MgAgAs-type SnAuLu, -1.6% uniaxial strain along [001]
functional: PBE
volume: 24.3 Å³ per atom
measured: unstrained SnAuLu (F-43m): volume = 23.58 Å³/atom (diffraction)

Bi2Ag2Au (Cmce), +2.4% biaxial strain in the (100) plane
functional: r²SCAN
energy relative to the unstrained cell: 6.240 meV/atom
mean in-plane stress, positive in tension: 1.721 GPa

BeTeO4 (I-4)
functional: MACE-MPA-0 (machine-learned potential)
remark: without LO-TO splitting
highest zone-center phonon: 789 cm⁻¹

W2NbTa (F-43m)
functional: PET-OMAD-S (machine-learned potential)
lowest optical phonon at the zone centre (negative if imaginary): 145.5 cm⁻¹

monoclinic zirconia
functional: HSE06@PBE
computed band gap: 5.58 eV
measured: band gap = 5.5 eV

In8P3As5 (Pm), Pm order with 50% unlike pairs
functional: HSE06
remark: doubtful: it includes the strain energy of another functional's geometry
energy relative to the Pm order with 46% unlike pairs: -1.524 meV/atom

TaPb2ScO6 (Pmm2), +2% biaxial strain in the (001) plane, other dimensions held
functional: PBEsol
energy relative to the unstrained cell: 10.86 meV/atom
mean in-plane stress, positive in tension: 6.490 GPa

ZnBC (P-6m2)
functional: PBE
remark: doubtful
density: 4.895 g/cm³
mean distance to the nearest neighbour: 1.957 Å
lattice constant c: 4.654 Å
mean distance from the Zn site to its 18 nearest neighbours: 2.781 Å

WTaCSi (R3m)
functional: PBEsol
density of states within about 0.2 eV of the Fermi level: 0.710 states/eV per atom
mean Fermi velocity: 4.281 10⁵ m/s

strontium titanate (Imma), -1.5% uniaxial strain along [100]
functional: rigid-ion Morse (force field)
remark: doubtful
energy relative to the unstrained cell: 2.244 meV/atom
uniaxial stress, positive in tension: -3.997 GPa

Ga2PSb (P3m1), -1% biaxial strain in the (0001) plane
functional: SevenNet-0 (machine-learned potential)
energy relative to the unstrained cell: 1.334 meV/atom
mean in-plane stress, positive in tension: -0.874 GPa

CuInO (Cmme)
functional: LAK
density of states within about 0.4 eV of the Fermi level: 0.142 states/eV per atom